Ga2 N4 Sn1 Zn1 (space group I4̄2m)
functional: evGW0@PBEsol
calculated min. direct gap: 1.808 eV

ScAl5N6 (space group P-4m2)
functional: r2SCAN50
calculated energy gap: 6.79 eV

Hf2TaC2N (space group I4mm)
functional: r2SCAN meta-GGA
DOS within ~0.2 eV of EF: 0.250 states/eV per atom
isotropically averaged Drude plasma energy: 6.287 eV
in-plane Drude plasma frequency: 7.059 eV
ωp ∥ c: 4.350 eV
⟨ρλ⟩ (orientational average): 10.81 10⁻¹⁶ Ω m²
in-plane ρ0 × λ (⊥ c): 8.875 10⁻¹⁶ Ω m²

Ni2 Si2 Zr1 (space group I4/mmm), biaxial ε∥ = -0.75%, (110) plane
functional: PET-OMat-S (machine-learned potential)
mean atomic volume: 13.7 Å3/atom
experiment: unstrained Ni2 Si2 Zr1 (I4/mmm): volume = 13.61 Å³/atom (diffraction)